Simulation summary

WMoTe$_{4}$, free-standing 2D crystal, biaxial in-plane strain ε = +2% by Stillinger-Weber (force field) => lowest optical phonon at the zone centre (negative if imaginary) 87.27 cm⁻¹
hexagonal YAlO$_{3}$ by vdW-DF-C09 => volume 12 Å³ per atom [experimental value: volume = 12.34 Å³/atom (diffraction)]
rhombohedral double perovskite Ba$_{2}$LaIrO$_{6}$, (0001) biaxial strain, ε = -1.2% by revPBE => density of states within about 0.2 eV of the Fermi level 0.373 states/eV per atom, spin polarisation near the Fermi level -92.10 %, largest spin moment on one atom 1.153 μB
rutile-type CaBr$_{2}$ (P4$_{2}$/mnm), uniaxial strain ∥ [110]: -2% by MACE-MPA-0 (machine-learned potential) => energy relative to the unstrained cell 1.797 meV/atom, uniaxial stress, positive in tension -0.843 GPa
Ti$_{2}$TaAlRu$_{4}$ (P4/mmm) by PET-OMat-S (machine-learned potential) => formation energy -0.7 eV per atom
ZnGePAs (I2$_{1}$2$_{1}$2$_{1}$), uniaxial strain ∥ [010]: +2% by SevenNet-l3i5 (machine-learned potential) => volume 22 Å³ per atom
InSnTe$_{2}$ (P4/mmm), (001) biaxial strain, ε = -0.5% by PBEsol => volume 30 Å³ per atom
Ni$_{2}$SiO$_{4}$ spinel, (111) biaxial strain, ε = -1.2% by MACE-MPA-0 (machine-learned potential) => energy relative to the unstrained cell 3.855 meV/atom, mean in-plane stress, positive in tension -5.478 GPa